Simulation summary

At the r²SCAN level, TiNbMo14 (Cmmm, No. 65) ([001] axis strained uniaxially by +3%) shows an a-axis length of 6.299 Å, a b-axis lattice constant of 8.837 Å, a cell length c of 9.196 Å, a ρ_calc of 9.630 g/cm³, a nearest-neighbor distance averaged over all atoms of 2.708 Å and a d_min(Ti–first shell) of 2.713 Å.
According to GGA-PBEsol, MoAu5 (P2/m) (+1.6% biaxial strain in the (001) plane) has an a-axis length of 4.337 Å, a b-axis lattice constant of 4.103 Å, a cell length c of 6.115 Å, a ρ_calc of 17.63 g/cm³, a nearest-neighbor distance averaged over all atoms of 2.780 Å and a d_min(Mo–first shell) of 2.779 Å.
At the r²SCAN level, SrCaPd2CuGe3 (P1, No. 1) ([001] axis strained uniaxially by -1%) shows an a-axis length of 6.158 Å, a b-axis lattice constant of 6.162 Å, a cell length c of 8.769 Å, a ρ_calc of 6.409 g/cm³, a nearest-neighbor distance averaged over all atoms of 2.627 Å and a d_min(Cu–first shell) of 2.385 Å.
According to r²SCAN, Ca5Ga2P4 (Cmce, No. 64) (under an applied pressure of 8 GPa) has an a-axis length of 5.428 Å, a b-axis lattice constant of 11.91 Å, a cell length c of 15.72 Å, a ρ_calc of 3.032 g/cm³, a nearest-neighbor distance averaged over all atoms of 2.520 Å and a d_min(P–first shell) of 2.376 Å.
Experiment gives RuSi (cubic) a density of 8.246 g/cm³. At the r²SCAN level, ruthenium monosilicide (RuSi) (P4/nmm, No. 129) shows an a-axis length of 3.087 Å, a cell length c of 5.536 Å, a ρ_calc of 8.133 g/cm³, a nearest-neighbor distance averaged over all atoms of 2.399 Å and a d_min(Ru–any atom) of 2.399 Å.
According to GGA-PBEsol, CrFe3Te4 (P-43m) has an a-axis length of 5.655 Å, a ρ_calc of 6.704 g/cm³ and a nearest-neighbor distance averaged over all atoms of 2.501 Å.
Measurements on unstrained Ta2GaC (MAX phase, P63/mmc) find a = 3.1, c = 13.57 Å. Measurements on unstrained Ta2GaC (P63/mmc) find a density of 13.05 g/cm³ (theoretical density from lattice parameters). According to r²SCAN, MAX-phase Ta2GaC (-1% equibiaxial strain in (0001)) has an a-axis length of 3.077 Å, a cell length c of 13.71 Å, a ρ_calc of 13.11 g/cm³, a nearest-neighbor distance averaged over all atoms of 2.332 Å, a d_min(C–first shell) of 2.173 Å and a longest C–X distance (X = first-shell neighbor) of 2.173 Å.
At the r²SCAN level, Au3Ag4 (I4/mmm, No. 139) shows an a-axis length of 3.453 Å, a cell length c of 20.63 Å, a ρ_calc of 13.81 g/cm³ and a nearest-neighbor distance averaged over all atoms of 2.848 Å.
At the r²SCAN+D3(BJ) level, PtSSe (P3m1, No. 156) ([11-20] axis strained uniaxially by +1%) shows an a-axis length of 3.638 Å, a cell length c of 20.60 Å, a ρ_calc of 8.558 g/cm³, a nearest-neighbor distance averaged over all atoms of 2.443 Å, a d_min(S–first shell) of 2.405 Å and a longest S–X distance (X = first-shell neighbor) of 2.425 Å.
At the HSE06 level, SbIn3S4Te2 (Cm) (-0.8% uniaxial strain along [001]) shows an a-axis length of 13.15 Å, a b-axis lattice constant of 7.625 Å, a cell length c of 8.209 Å, a ρ_calc of 4.271 g/cm³, a nearest-neighbor distance averaged over all atoms of 2.535 Å and a d_min(Te–first shell) of 2.723 Å.
At the GGA-PBEsol level, Sc3C2Ge (P63/mmc) (-2.25% biaxial strain in the (11-20) plane) shows an a-axis length of 3.219 Å, a cell length c of 19.30 Å, a ρ_calc of 4.344 g/cm³, a nearest-neighbor distance averaged over all atoms of 2.342 Å, a d_min(Ge–first shell) of 2.940 Å and a longest Ge–X distance (X = first-shell neighbor) of 3.328 Å.
Measurements on C6HBr2N3O6 (C2) find a = 10.404, b = 8.095, c = 6.319 Å (296.2 K, X-ray diffraction, on the paper's own axes). At the r²SCAN+D3(BJ) level, C6HBr2N3O6 (C2, No. 5) (under an applied pressure of 3 GPa) shows an a-axis length of 9.808 Å, a b-axis lattice constant of 7.768 Å, a cell length c of 5.909 Å, a ρ_calc of 2.816 g/cm³, a nearest-neighbor distance averaged over all atoms of 1.320 Å and a d_min(C–first shell) of 1.077 Å.
Experiment gives ZnS (α, P63mc) a density of 4.087 g/cm³. According to r²SCAN, zinc(II) sulfide (ZnS) (P3m1, No. 156) has an a-axis length of 3.808 Å, a cell length c of 24.94 Å, a ρ_calc of 4.133 g/cm³ and a nearest-neighbor distance averaged over all atoms of 2.333 Å.
At the r²SCAN level, IrPtNi2Al4 (I4mm, No. 107) ([110] axis strained uniaxially by +1.5%) shows an a-axis length of 4.081 Å, a cell length c of 12.50 Å, a ρ_calc of 9.776 g/cm³, a nearest-neighbor distance averaged over all atoms of 2.537 Å, a d_min(Ir–first shell) of 2.536 Å and a longest Ir–X distance (X = first-shell neighbor) of 3.138 Å.
In the lab, C16H4F10N4 (P-1) shows a = 4.881, b = 7.116, c = 10.683 Å (single crystal, 100 K, single-crystal X-ray diffraction, on the paper's own axes). According to r²SCAN+D3(BJ), C16H4F10N4 (P-1, No. 2) (under an applied pressure of 2 GPa) has an a-axis length of 4.665 Å, a b-axis lattice constant of 6.835 Å, a cell length c of 10.30 Å, a ρ_calc of 2.251 g/cm³, a nearest-neighbor distance averaged over all atoms of 1.279 Å and a d_min(H–first shell) of 1.078 Å.
According to GGA-PBEsol, Nb3Co8Pt (P3m1, No. 156) (under an applied pressure of 12 GPa) has an a-axis length of 4.603 Å, a cell length c of 7.530 Å, a ρ_calc of 11.36 g/cm³ and a nearest-neighbor distance averaged over all atoms of 2.401 Å.